With DFT (LDA), we obtain for Fe6PtNi (space group P4/mmm) a density of states within about 0.2 eV of the Fermi level of 1.043 states/eV per atom, a spin polarisation near the Fermi level of -53.25 % and a largest spin moment on one atom of 2.648 μB.

With vdW-DF-cx, we obtain for boron nitride (BN) (space group P-6m2) (+0.75% shear strain between [1-100] and [0001]) (remark: doubtful: differences from other cells or methods may come from unequal k-meshes, smearings or other settings; without LO-TO splitting) a top optical phonon of 1392 cm⁻¹. Experiment gives unstrained BN (hexagonal, AA' stacking, P63/mmc) a highest zone-centre phonon of 1367 cm⁻¹ (infrared spectroscopy).

Calculations on MgGeSi2O7 (space group C2) with DFT-PBE yield an energy of formation of -2.41 eV per atom.

With DFT-r2SCAN, we obtain for gamma-CuTi-type TiAg a density of states within about 0.2 eV of the Fermi level of 0.404 states/eV per atom and a mean Fermi velocity of 4.530 10⁵ m/s.

With DFT-PBEsol, we obtain for TaAs (space group Fm-3m) a bulk modulus of 171 GPa.

Calculations on SnSi5C6 (space group P3m1) (-0.75% biaxial strain in the (10-10) plane) with DFT-r2SCAN yield a volume of 11.1 Å³ per atom.

With DFT-PBE, we obtain for CoNiCu (space group P3m1) a density of states within about 0.2 eV of the Fermi level of 1.037 states/eV per atom, a mean Fermi velocity of 3.092 10⁵ m/s, a spin polarisation near the Fermi level of -66.71 % and a largest spin moment on one atom of 1.617 μB.

With PBE+U, we obtain for Mn2Co3O8 (space group Cmce) an energy of formation of -1.43 eV per atom.

With DFT-PBE, we obtain for ordered Cd0.5Hg0.5S (space group P3m1) (-2% uniaxial strain along [0001]) a lowest optical phonon at the zone centre (negative if imaginary) of 28.31 cm⁻¹.

With MACE-MPA-0+D3(BJ) (machine-learned potential), we obtain for cubic perovskite SZO a longitudinal speed of sound in a polycrystal of 7.388 km/s, a transverse speed of sound in a polycrystal of 4.184 km/s and an elastic Debye temperature of 567.4 K.

Calculations on spinel tricobalt tetroxide (-3% biaxial strain in the (001) plane) with DFT-PBE (remark: doubtful) yield an energy relative to the unstrained cell of 16.45 meV/atom.

With DFT-PBE, we obtain for AgHgAsS3 (space group Cc) (+1.6% biaxial strain in the (010) plane) a volume of 24.1 Å³ per atom. Experimentally, unstrained AgHgAsS3 (Cc) has a volume of 21.86 Å³/atom (diffraction).

Calculations on TaVWN3 (space group Amm2) (+1.2% uniaxial strain along [001]) with DFT-r2SCAN yield a lattice constant a of 2.803 Å, a lattice constant b of 2.854 Å, a lattice constant c of 14.98 Å, a density of 12.69 g/cm³, a mean distance to the nearest neighbour of 2.159 Å and a shortest distance from Ta to its first shell of neighbours of 2.168 Å.

Calculations on rhombohedral potassium niobate (space group R3m) (-0.5% uniaxial strain along [11-20]) with DFT-PBE yield a volume of 13.4 Å³ per atom. When unstrained KNbO3 (P4mm) is measured, the volume is 12.98 Å³/atom (diffraction).

With DFT-r2SCAN, we obtain for PbGe7 (space group P3m1) (at 3 GPa) a calculated band gap of 0.00 eV.

Calculations on simple cubic bismuth (space group Pm-3m) with optB88-vdW yield a bulk modulus of 43 GPa. Measurements on Bi (R-3m) find a bulk modulus of 31.5 GPa (300 K).

With MACE-MPA-0+D3(BJ) (machine-learned potential), we obtain for a two-dimensional structure of platinum dioxide (PtO2) (+0.8% biaxial strain in its plane) a lowest optical phonon at the zone centre (negative if imaginary) of 457.0 cm⁻¹.

Calculations on β-tin nitride (+1.5% uniaxial strain along [11-20]) with DFT-PBE yield a volume of 17.2 Å³ per atom.

With SevenNet-l3i5 (machine-learned potential), we obtain for FePtNi2 (space group Pmm2) a bulk modulus of 182 GPa.

With DFT-PBEsol, we obtain for SiGe (space group R-3m) (+1.5% biaxial strain in the (0001) plane, other dimensions held) (remark: doubtful: the gap is so narrow that the bands may be inverted) a hole mass (harmonic mean over directions) of 0.090 m_e.

With HSE06@PBE, we obtain for MgCdZn2S4 (space group Amm2) a calculated smallest direct gap of 2.922 eV.

Calculations on TaWC2 (space group C2/m) (-1.5% biaxial strain in the (001) plane) with DFT-PBEsol yield a longest distance from W to its first shell of neighbours of 2.289 Å and a strain normal to the (001) plane of 1.194 %.

Calculations on Ge3Si (space group P3m1) with DFT-r2SCAN yield a density of 4.635 g/cm³, a mean distance to the nearest neighbour of 2.419 Å, a lattice constant a of 3.949 Å, a lattice constant c of 6.526 Å and a mean distance from the Si site to its 4 nearest neighbours of 2.413 Å.

With DFT-PBE, we obtain for BaSrZr2O6 (space group Pmm2) (+0.75% biaxial strain in the (001) plane) a volume of 15.0 Å³ per atom.